Simulation summary

When holes in NbSb2 (C2/m) is calculated with r²SCAN + SOC (remark: The undoped crystal's own electrons and holes change the coefficient by 10 μV/K or more up to 10²⁰ per cm³ at 300 K, up to 10²¹ at 600 K and up to 10²¹ at 900 K, and the second set's often at heavier doping and lower temperature too. Those values, of which some even have their sign reversed, hang on the overlap, and on giving electrons and holes the same relaxation time. HSE06 gives these bands no gap), the S (300 K, doping 1e+18 cm⁻³) is -4 uV/K, the S (300 K, doping 1e+19 cm⁻³) is -3 uV/K, the S (300 K, doping 1e+20 cm⁻³) is 6 uV/K and the S (300 K, doping 1e+21 cm⁻³) is 30 uV/K. We ran DFT (r2SCAN) on IrF$_{4}$ (Fdd2) (evaluated at temperature T = 300 K) and found that its median group velocity of heat-carrying phonons along the direction of lowest thermal conductivity is 1.1 km/s and its median lifetime of heat-carrying phonons along the direction of lowest thermal conductivity is 22 ps. When Gd2GeB2O8 (Pbcn) (at 300 K) is calculated with DFT (r2SCAN), the cubic force at classical thermal amplitudes (% of harmonic) is 12, the four-phonon scattering as a percentage of all scattering of heat-carrying phonons is 4 and the percentage contribution of tunneling to thermal conductivity is 7. We ran DFT (r2SCAN) on Sr$_{2}$Nb$_{2}$O$_{7}$ (C2/m) (remark: without LO-TO splitting) and found that its top zone-centre optical mode is 868 cm⁻¹. Measurements on Sr2Nb2O7 (Cmc21) find a highest zone-centre phonon of 864.9 cm⁻¹ (300 K, Raman scattering). When conduction-band electrons in BiSbTe (Pnma) is calculated with HSE06 + SOC, the S (300 K, doping 1e+18 cm⁻³) is -19 uV/K, the S (300 K, doping 1e+19 cm⁻³) is -32 uV/K, the S (300 K, doping 1e+20 cm⁻³) is -85 uV/K and the S (300 K, doping 1e+21 cm⁻³) is -31 uV/K. When BiPdSbO$_{6}$ (P312) (evaluated at temperature T = 600 K) is calculated with DFT (r2SCAN), the phonon thermal conductivity in the a direction inside one 100 nm grain is 3.2 W m-1 K-1, the b-axis lattice thermal conductivity of a single 100 nm grain is 3.2 W m-1 K-1 and the grain-interior phonon thermal conductivity parallel to c at 100 nm grain size is 2.5 W m-1 K-1. When Li$_{2}$EuGeS$_{4}$ (I-42m) is calculated with DFT (r2SCAN), the root mean square atomic displacement (Li, ∥ c, 298 K) is 0.174 Å, the √⟨u_⊥c²⟩ of Li at 298 K is 0.125 Å, the root mean square atomic displacement (Eu, ∥ c, 298 K) is 0.101 Å, the √⟨u_⊥c²⟩ of Eu at 298 K is 0.105 Å, the root mean square atomic displacement (Ge, ∥ c, 298 K) is 0.091 Å and the √⟨u_⊥c²⟩ of Ge at 298 K is 0.085 Å. We ran HSE06 + SOC on hole transport in beta-SrAl$_{2}$O$_{4}$ (P6$_{3}$) and found that its S (300 K, doping 1e+18 cm⁻³) is 653 uV/K, its S (300 K, doping 1e+19 cm⁻³) is 455 uV/K, its S (300 K, doping 1e+20 cm⁻³) is 259 uV/K and its S (300 K, doping 1e+21 cm⁻³) is 81 uV/K. When MgCd$_{2}$ZnTe$_{4}$ (I-4) is calculated with r²SCAN+rVV10, the √⟨u²⟩ per Cartesian component for Mg at 0 K is 0.063 Å, the √⟨u²⟩ per Cartesian component for Cd at 0 K is 0.048 Å, the √⟨u²⟩ per Cartesian component for Zn at 0 K is 0.052 Å and the √⟨u²⟩ per Cartesian component for Te at 0 K is 0.042 Å. We ran DFT (r2SCAN) on MoMn$_{2}$P$_{12}$ (C2/c) and found that its E$_{hull}$ is 11 meV per atom, its cohesive energy of the solid is 3.87 eV/atom and its theoretical density is 4.42 g/cc. We ran DFT (r2SCAN) on RbUO2(NO3)3 (R-3c) and found that its shortest N–O bond length is 1.21 Å, its shortest U–O bond length is 1.77 Å and its shortest Rb–O bond length is 2.95 Å. We ran r²SCAN+rVV10 on As$_{2}$Se$_{2}$S (C2/m) and found that its vibrational free energy at 50 K is 27 meV per atom, its vibrational free energy at 100 K is 21 meV per atom, its vibrational free energy at 200 K is -2 meV per atom, its vibrational free energy at 298 K is -37 meV per atom, its vibrational free energy at 600 K is -186 meV per atom and its vibrational free energy at 1000 K is -443 meV per atom. When hole transport in ZnGaAlO$_{4}$ (Imma) is calculated with HSE06 + SOC, the highest power factor normalised by the relaxation time at room temperature is 48 ×10¹⁰ W/(m K² s), the highest power factor normalised by the relaxation time at 600 K is 65 ×10¹⁰ W/(m K² s) and the highest power factor normalised by the relaxation time at 900 K is 74 ×10¹⁰ W/(m K² s). We ran PBEsol + SOC on NiAs-type ScTe (P6$_{3}$/mmc) and found that its ħω_p is 3.2 eV, its v$_{F}$,rms is 0.35 ×10⁶ m/s, its D(E$_{F}$) including both spins is 0.80 per eV per atom, its λ$_{ep}$ is 0.37, its transport electron-phonon coupling constant is 0.42 and its λ$_{tr}$-weighted median phonon energy is 13 meV. When Sc4BCl6 (Pbam) (at 600 K) is calculated with DFT (r2SCAN), the cubic force at classical thermal amplitudes (% of harmonic) is 26, the four-phonon scattering as a percentage of all scattering of heat-carrying phonons is 11 and the percentage contribution of tunneling to thermal conductivity is 8. We ran DFT (r2SCAN) on olivine-type NaErGeO$_{4}$ (evaluated at temperature T = 600 K) and found that its lattice component of thermal conductivity (κ$_{l}$) is 2.5 W m-1 K-1, its κ$_{lat}$ without phonon-isotope scattering is 2.5 W m-1 K-1, its lattice thermal conductivity of a polycrystal with 100 nm grains is 2.0 W m-1 K-1, its lattice contribution to the thermal diffusivity is 0.88 mm²/s, its C$_{V}$/V is 2.84 MJ/(m³ K) and its anharmonic linewidth/frequency (heat-capacity-weighted, %) is 4.6. When Zr(C$_{2}$O$_{4}$)(OH)$_{2}$ (C2/c) is calculated with DFT (r2SCAN), the highest phonon frequency ω$_{max}$ is 3598 cm⁻¹, the highest zone-centre LO frequency is 3598 cm⁻¹, the average phonon frequency ⟨ω⟩ is 775 cm⁻¹, the θ$_{D}$ (from mean phonon frequency) is 1487 K, the width of the widest forbidden frequency range between phonon bands is 1757 cm⁻¹ and the vibrational energy at 0 K is 144.2 meV per atom. We ran DFT (r2SCAN) on Cu$_{3}$AsSeS$_{3}$ (Cm) (evaluated at temperature T = 300 K) and found that its median mean free path Λ of thermal energy carriers is 110 nm, its median speed of heat-carrying phonons is 2.5 km/s and its median lifetime of heat-carrying phonons is 39 ps. When n = 2 Ruddlesden–Popper Sr$_{3}$Ti$_{2}$O$_{7}$ is calculated with DFT (r2SCAN), the maximum polar-mode LO frequency ω$_{LO}$ is 742 cm⁻¹. When CsTi$_{3}$O(PO$_{4}$)(P$_{2}$O$_{7}$)$_{2}$ (Cm) is calculated with DFT (r2SCAN) (remark: without LO-TO splitting), the top zone-centre optical mode is 1246 cm⁻¹. When hole transport in BiMgO$_{2}$F (P4mm) is calculated with HSE06 + SOC, the S (300 K, doping 1e+18 cm⁻³) is 713 uV/K, the S (300 K, doping 1e+19 cm⁻³) is 515 uV/K, the S (300 K, doping 1e+20 cm⁻³) is 318 uV/K and the S (300 K, doping 1e+21 cm⁻³) is 135 uV/K. We ran DFT (r2SCAN) on Ba$_{2}$YCu$_{5}$S$_{6}$ (C2/m) (evaluated at temperature T = 300 K) and found that its median group velocity of heat-carrying phonons along the direction of lowest thermal conductivity is 1.5 km/s and its median lifetime of heat-carrying phonons along the direction of lowest thermal conductivity is 11 ps. When Ag$_{3}$AuS$_{2}$ (I4$_{1}$32) is calculated with DFT (r2SCAN), the √⟨u²⟩ per Cartesian component for Ag at 0 K is 0.052 Å, the √⟨u²⟩ per Cartesian component for Au at 0 K is 0.042 Å and the √⟨u²⟩ per Cartesian component for S at 0 K is 0.058 Å. We ran DFT (r2SCAN) on Ca4BiPO (I4mm) and found that its largest squared electromechanical coupling factor for thickness-shear vibration is 1.1 %, its largest effective e$_{31}$ of a substrate-clamped film is 0.26 C/m2 and its largest energy harvesting figure of merit e$_{31}$,f²/ε is 0.38 GPa. We ran r²SCAN+rVV10 and r²SCAN on CuIn$_{4}$AlSe$_{8}$ (P-42m) and found that its dimensionless Fröhlich coupling strength for electrons is 0.404, its electron polaron binding energy E$_{p}$ is 8.9 meV, its polaron-renormalized electron effective mass is 0.15 m₀ and its effective LO phonon energy ħω_LO is 22 meV. When hole transport in AgSnSeF (P4/nmm) is calculated with r²SCAN + SOC (remark: The undoped crystal's own electrons and holes change the coefficient by 10 μV/K or more up to 10¹⁸ per cm³ at 900 K, and the second set's often at heavier doping and lower temperature too. Those values hang on the gap, and on giving electrons and holes the same relaxation time. r2SCAN usually makes a gap too narrow. HSE06 gives these bands a gap of 1.60 eV), the S (300 K, doping 1e+18 cm⁻³) is 651 uV/K, the S (300 K, doping 1e+19 cm⁻³) is 453 uV/K, the S (300 K, doping 1e+20 cm⁻³) is 255 uV/K and the S (300 K, doping 1e+21 cm⁻³) is 71 uV/K. We ran r²SCAN+rVV10 on Sr$_{2}$MgBiSb (Cmc2$_{1}$) and found that its root-mean-square displacement of bismuth atoms along a at 298 K is 0.097 Å, its square root of the b-axis mean-square displacement of Bi at 298 K is 0.111 Å, its root mean square atomic displacement (Bi, ∥ c, 298 K) is 0.107 Å, its root-mean-square displacement of antimony atoms along a at 298 K is 0.093 Å, its square root of the b-axis mean-square displacement of Sb at 298 K is 0.109 Å and its root mean square atomic displacement (Sb, ∥ c, 298 K) is 0.148 Å. We ran r²SCAN+U on K3U2ZrO9 (P3m1) and found that its E$_{hull}$ is 5 meV per atom and its theoretical density is 6.05 g/cc. When conduction-band electrons in BaTiV$_{2}$O$_{8}$ (P-3m1) is calculated with HSE06 + SOC, the S (900 K, doping 1e+18 cm⁻³) is -741 uV/K, the S (900 K, doping 1e+19 cm⁻³) is -543 uV/K, the S (900 K, doping 1e+20 cm⁻³) is -346 uV/K and the S (900 K, doping 1e+21 cm⁻³) is -159 uV/K. We ran r²SCAN+rVV10 on K2LiTiAs2 (Ibam) (at 600 K) and found that its phonon thermal conductivity in the a direction inside one 100 nm grain is 1.4 W m-1 K-1, its b-axis lattice thermal conductivity of a single 100 nm grain is 0.72 W m-1 K-1 and its grain-interior phonon thermal conductivity parallel to c at 100 nm grain size is 2.0 W m-1 K-1. We ran r²SCAN and r²SCAN+rVV10 on AgCu$_{2}$TaSe$_{4}$ (P-42m) (remark: signs depend on the cell's orientation) and found that its ionic contribution to the Pockels coefficient r$_{41}$ is -0.23 pm/V and its ionic contribution to the Pockels coefficient r$_{63}$ is -0.21 pm/V. When sinhalite (MgAlBO$_{4}$) is calculated with hybrid DFT (HSE06), the ε$_{inf}$ is 2.79, the refraction index is 1.67, the refractive index anisotropy (Δn) is 0.037, the sub-gap reflectivity R is 0.063 and the clamped-ion polarisability is 5.40 Å³ per formula unit. In the lab, MgAlBO4 (Pnma) shows a refractive index of 1.68 (sinhalite, at 589 nm, mean index) and a size of the birefringence of 0.038 (sinhalite, single crystal, at 589 nm, natural crystal containing some iron).